Calculated properties

1. antiperovskite Ni3InN: GGA-PBEsol (remark: doubtful) density 9.087 g/cm³
2. MoWO5 (I4mm, tetragonal), under 15 GPa: rev-vdW-DF2 (remark: doubtful: it relaxed to a cell whose proportions differ from the given one's by over 8%) density of states within about 0.2 eV of the Fermi level 0.502 states/eV per atom
3. CdSnSb2 (P3m1), +3% uniaxial strain along [0001], other dimensions held: SevenNet-0 (machine-learned potential) energy relative to the unstrained cell 4.814 meV/atom, uniaxial stress, positive in tension 1.426 GPa
4. PtSi (P2_13, cubic): PET-MAD-S 1.6 (machine-learned potential) volume 15 Å³ per atom [experiment: PtSi (Pnma): volume 14.79 Å³/atom (diffraction)]
5. simple cubic Bi: GGA-PBE bulk modulus 46 GPa [experiment: Bi (R-3m): bulk modulus 34.2 GPa (at 4.2 K, from ultrasonic wave velocities, on a single crystal)]
6. ordered Hg0.5Cd0.5Se (P3m1, trigonal): GGA-PBEsol (remark: without LO-TO splitting) top optical phonon 181 cm⁻¹
7. Ti2ZrMoS8 (C2/m, monoclinic): GGA-PBEsol mean distance from the Zr site to its 6 nearest neighbours 2.524 Å
8. CaZn2PSb (P3m1): PET-MAD-S 1.6 (machine-learned potential) lowest optical phonon at the zone centre (negative if imaginary) 71.47 cm⁻¹